With PET-OMat-S (machine-learned potential), we obtain for LiInNCl in R3m (remark: doubtful: it includes the strain energy of another functional's geometry) a formation energy of -0.70 eV per atom. Calculations on TiTa2NbCo8 in R3m (-1.6% uniaxial strain along [0001]) with r2SCAN+rVV10 yield a net magnetic moment of 0.90 μB per atom. Calculations on YScInN3 (yttrium scandium indium nitride) in Cmmm, #65 with DFT (PBEsol) yield a volume of 12.8 Å³ per atom. Calculations on intermetallic Co6PtNi in P-6m2, #187 (+1% uniaxial strain along [11-20]) with WC yield a calculated band gap of 0.00 eV. With hybrid DFT (HSE06), we obtain for an ultrathin sheet of Sb3In2GaSe6Te3 (remark: doubtful) an ionization potential of 4.87 eV. Calculations on HfPtSe4 (hafnium platinum selenide) in P2/m, #10 with PBE+D3(BJ) yield a lowest optical phonon at the zone centre (negative if imaginary) of -86.30 cm⁻¹. With SevenNet-0 (machine-learned potential), we obtain for a sheet of InGaSSe (-0.75% biaxial strain in its plane) an energy relative to the unstrained cell of 0.804 meV/atom and a mean in-plane stress, positive in tension of -0.548 N/m. As measured, TiPd (Pm-3m) has a = 3.18 Å (diffraction). With DFT (PBE), we obtain for B2 TiPd in Pm-3m, #221 a density of 8.011 g/cm³, a mean distance to the nearest neighbour of 2.749 Å, a lattice constant a of 3.174 Å and a mean distance from the Pd site to its 8 nearest neighbours of 2.749 Å. With PET-MAD-S 1.6 (machine-learned potential), we obtain for InLiO (indium lithium oxide) in P4/mmm, #123 (at 10 GPa) (remark: without LO-TO splitting) a highest zone-center phonon frequency of 417 cm⁻¹. With DFT (PBE), we obtain for intermetallic PtNi3Al4 in P4/mmm, #123 (-4.5% uniaxial strain along [110], other dimensions held) a calculated band gap of 0.00 eV. With DFT (PBEsol), we obtain for intermetallic RhCo2 in C2/m, #12 (-1% uniaxial strain along [010]) a net magnetic moment of 1.21 μB per atom. Calculations on ordered Sn0.3Ge0.3Si0.4 in Imm2, #44 with DFT (PBE) yield a volume of 25.7 Å³ per atom. Calculations on TaPtTe4 (tantalum platinum telluride) in P2/m, #10 with PBE+D3(BJ) yield a density of states within about 0.2 eV of the Fermi level of 0.603 states/eV per atom. With DFT (PBEsol), we obtain for Mg3Zn3W2N8 in Pm a lowest optical phonon at the zone centre (negative if imaginary) of 106.8 cm⁻¹, a mean electronic relative permittivity of 5.892 and a long-wavelength refractive index (mean over directions) of 2.427. With DFT (PBE), we obtain for MgRuO3 (magnesium ruthenium oxide) in Pnma, #62 a formation energy of -1.62 eV per atom. With DFT-LDA, we obtain for Zn3CdS3Se in Amm2, #38 a bulk modulus of 75 GPa.